First-principles data

HfZrSSe2Te, 2D form
functional: DFT (r2SCAN)
VBM depth below vacuum: 5.3 eV

MgGa2GeN4 [#82], neutral Ge_Mg, 32-atom cell
functional: DFT (PBEsol)
average outward relaxation of the first-neighbor shell around the defect: 0.053 angstrom
largest atomic shift in the host crystal: 0.053 angstrom

intermetallic In3GaBi4 [#121], (001) facet, 9.8 Å film
functional: optB88-vdW
remark: doubtful: it includes the strain energy of another functional's geometry
γ_surf: 0.3 J/m2

Cd2SSe [#156], (11-20) facet, 4.2 Å film
functional: DFT (LDA)
VBM depth below vacuum: 6.1 eV

hawleyite (cadmium monosulfide), Sb_S, 1 in 16
functional: DFT (PBEsol)
unit-cell parameter a: 5.871 angstrom
mean dopant–neighbour distance over the 4 closest atoms: 2.716 angstrom
relative change in mean atomic volume: 2.051 %

delafossite LaCuO2 [R-3m]
functional: DFT (PBE)
unit-cell parameter a: 3.866 angstrom
c-axis lattice parameter: 17.03 angstrom
mass density: 5.298 g/cm³
mean distance to the closest neighbouring atom: 1.975 angstrom
shortest nearest-neighbor distance: 1.815 angstrom
measured: a = 3.833, c = 17.092 Å (delafossite)

cerium lanthanum oxide Ce2LaO3 [#164], neutral La_i, 24-atom cell, from the pure elements
functional: DFT (PBEsol)
defect formation energy: 8.5 eV

TiNbSi4 [Pmma]
functional: PET-MAD-S 1.6 (machine-learned potential)
bulk modulus B: 142 GPa

scandium aluminum nitride ScAl3N4 [#215]
functional: DFT (PBE)
static dielectric constant ε0: 10
measured: Al0.75Sc0.25N (wurtzite, P63mc): static permittivity 12.5 (film, along c, impedance spectroscopy)

Ag2In3 [P-3m1], (10-10) surface, 4.1 Å film
functional: PW91
electron work function: 3.6 eV

GeSi2N4 [#6], C_N (site 2 of 8), 12.5% C
functional: BLYP
remark: doubtful
net spin magnetization integrated over the cell: 0.111 Bohr magnetons
largest local magnetic moment (spin contribution): 0.052 Bohr magnetons

ZrSnS2Se2 [#6]
functional: DFT (LDA)
N(E) within ~0.2 eV of EF: 0.206 states/eV per atom

AgInBi [Imm2]
functional: DFT (r2SCAN)
N(E) within ~0.2 eV of EF: 0.420 states/eV per atom
average electron speed at the Fermi level: 9.681 10⁵ m/s

W2C (tungsten hemicarbide) [#60], (001) facet, 10.4 Å film
functional: DFT (PBEsol)
γ_surf: 3.8 J/m2

Li2Fe2PAs [#99]
functional: DFT (PBEsol)
unit-cell parameter a: 3.701 angstrom
mass density: 4.686 g/cm³
mean distance to the closest neighbouring atom: 2.369 angstrom
average nearest-neighbor distance around As (CN = 4): 2.319 angstrom

AlGaAs2 [P4/mmm], (110) surface, 10.7 Å film
functional: DFT (PBE)
electron work function: 4.7 eV